Simulation summary

We ran GGA-PBEsol on the (100) orthorhombic AsGaNi$_{2}$ surface (space group Pmn2$_{1}$, no. 31) (3.4 Å thick) and found that its WF is 4.6 eV.
When a (11$\bar{2}$0)-oriented film of NbSiTa (approx. thickness 8 Å, C instead of the outermost Si) is calculated with GGA-PBE, the WF is 4.1 eV.
When the (11$\bar{2}$0) rhombohedral CaGe$_{2}$MgSi$_{2}$ surface (space group R3m, no. 160) (5.8 Å thick) is calculated with GGA-PBEsol, the WF is 3.8 eV.
When the (101) facet of tetragonal Zr$_{2}$Si (dizirconium silicide) (space group I4/mcm, no. 140) (10.3 Å thick) is calculated with LDA, the WF is 3.1 eV.
Measurements on PdSe2 (puckered pentagonal layered, Pbca) find a work function of 4.88 eV (film, 20 layers, Kelvin probe force microscopy). When the (001) facet of cubic PdSe$_{2}$ (palladium diselenide) (space group Pa$\bar{3}$, no. 205) (6.3 Å thick) is calculated with LDA, the WF is 5.3 eV.
When the (100) orthorhombic ordered PtGe$_{0.5}$Si$_{0.5}$ surface (space group Pmn2$_{1}$, no. 31) (3.6 Å thick) is calculated with GGA-PBEsol, the WF is 4.9 eV.
Experiment gives TiSi2 (Fddd) a work function of 3.95 eV. We ran GGA-PBEsol on the (100) C54 titanium disilicide surface (4.8 Å thick) and found that its WF is 3.9 eV.
We ran GGA-PBEsol on the (100) orthorhombic P$_{2}$TaV surface (space group Imm2, no. 44) (8.0 Å thick) and found that its WF is 4.8 eV.
When the (001) tetragonal Au$_{2}$Sc surface (space group I4/mmm, no. 139) (13.2 Å thick) is calculated with WC, the WF is 4.5 eV.
When the (001) ε-iron monosilicide surface (20.0 Å thick) is calculated with GGA-PBE (remark: doubtful), the WF is 4.6 eV.
In experiments on WSi2 (I4/mmm), the work function is 4.7 eV (300 K). We ran LDA on the (110) tetragonal tungsten silicide surface (6.8 Å thick) and found that its WF is 4.4 eV.
In the lab, the (001) surface of Fe (Im-3m) shows a work function of 4.4 eV ((001) face, approximate value). We ran GGA-PBE on the (001) bcc elemental iron surface (4.2 Å thick) and found that its WF is 3.3 eV.
We ran r²SCAN on a (001)-oriented film of AgAu$_{4}$ (~7 Å slab cut parallel to the {110} planes of the cubic parent structure) and found that its WF is 5.0 eV.
When the (100) surface of Th2Ga (space group I4/mcm) (11.2 Å film) is calculated with r²SCAN, the WF is 2.8 eV.
When the (11-20) surface of PbGeSi4 (space group P3m1) (4.1 Å film) is calculated with GGA-PBE, the WF is 4.5 eV.
We ran optB88-vdW on the (001) tetragonal Al$_{4}$Co surface (space group I4/m, no. 87) (3.8 Å thick) and found that its WF is 3.8 eV.
When a (001)-oriented film of NiGe (nickel monogermanide) (thickness ≈ 9 Å) is calculated with GGA-PBE, the WF is 4.5 eV.
When a sheet of MoReS4 (space group Pm) (1 layer) is calculated with rev-vdW-DF2, the WF is 4.7 eV.
When the (10$\bar{1}$0) trigonal CoPd surface (space group P$\bar{3}$m1, no. 164) (6.8 Å thick) is calculated with r²SCAN, the WF is 4.9 eV.
When the (10$\bar{1}$0) trigonal AuCu$_{3}$Sn$_{4}$ surface (space group P$\bar{3}$m1, no. 164) (3.7 Å thick) is calculated with GGA-PBEsol, the WF is 4.4 eV.
Measurements on the (111) surface of Ni (Fm-3m) find a work function of 5.2 eV ((111) face). When the (111) facet of cubic Ni (nickel) (space group Fm$\bar{3}$m, no. 225) (22.3 Å thick) is calculated with GGA-PBE, the WF is 5.0 eV.
We ran GGA-PBEsol on the point defect Sn$_{Sb}$ (site 1 of 2) in a sheet of GeSb$_{2}$Te$_{4}$ (GST-124) (site fraction 1/8) (remark: doubtful) and found that its WF is 4.8 eV.
We ran GGA-PBEsol on the (11$\bar{2}$0) O3-NaO$_{2}$Rh surface (6.2 Å thick) and found that its WF is 3.7 eV.
We ran GGA-PBEsol on the (010) orthorhombic O$_{8}$TiV$_{3}$ surface (space group Immm, no. 71) (9.7 Å thick) and found that its WF is 5.7 eV.